Calculated properties

According to HSE06 hybrid DFT, CuAl2-type AgIn2 (+0.5% uniaxial deformation along [110]) has a density of states N(E) averaged over approximately EF ± 0.2 eV of 0.325 states/eV per atom. At the HSE06 hybrid DFT level, scheelite-type YVO4 (biaxial ε∥ = +2.4%, (100) plane) shows a lattice constant c of 11.47 angstrom, a crystal density of 4.681 g/cm3, an average nearest-neighbor distance of 1.821 angstrom, a shortest Y–neighbor distance in the first coordination shell of 2.352 angstrom, a largest Y–ligand distance in the first coordination shell of 2.456 angstrom and an ε⊥ (normal to the (100) plane) of -2.217 %. In the lab, unstrained YVO4 (I41/a) shows a = 5.032, c = 11.233 Å (powder, synchrotron X-ray diffraction). In the lab, unstrained YVO4 (I41/amd) shows a density of 4.22 g/cm³ (298 K).